Simulation summary

| Crystal | Space group | Functional | E_f [eV per atom] | experimental value |
|---|---|---|---|---|
| cation-ordered orthorhombic ZnTiN2 | - | r2SCAN | -1.07 | - |
| Sc2PdGe | P21/m | r2SCAN | -0.92 | - |
| AgCuZnSiTe4 | I-4 | r²SCAN+rVV10 | -0.20 | - |
| BiWSbO6 | C2, No. 5 | HSEsol | -1.70 | - |
| LiBa4CaSi8B4O28 | Cm, No. 8 | PBE0 | -2.90 | - |
| Cu17Sn2 | R-3m, No. 166 | r2SCAN | 0.11 | - |
| B27 TiSi | - | r2SCAN | -0.80 | formation enthalpy = -0.741 eV/atom (mass spectrometry) |
| Ni13Ga9 | C2/m, No. 12 | r2SCAN | -0.38 | - |
| HoInS2 | R-3m, No. 166 | r²SCAN+rVV10 | -1.63 | - |
| PrAl22O34 | P1, No. 1 | r2SCAN | -3.25 | - |
| Bi11SbF36 | C2, No. 5 | r²SCAN0 | -2.59 | - |
| KSbP2Se6 | P21, No. 4 | r²SCAN+rVV10 | -0.44 | - |